Computed values

formula & symmetry & lab value & method & remark & formation energy per atom [eV per atom] \\
\hline
InTiLa$_{2}$O$_{6}$ & R$\bar{3}$, #148 & - & SCAN & doubtful: it includes the strain energy of another functional's geometry & -3.2 \\
SrNa$_{2}$SiS$_{4}$ & I$\bar{4}$2m, #121 & - & PET-MAD-S 1.6 (machine-learned potential) & - & -1.5 \\
AlCo$_{2}$Mn & I4/mmm, #139 & AlCo2Mn (alloy, Pm-3m): formation enthalpy -110.4 kJ/mol (298 K, high-temperature direct synthesis calorimetry) & PBEsol & doubtful & -0.3 \\
Ge3Si7 & Imm2 & - & PBEsol & - & 0.0 \\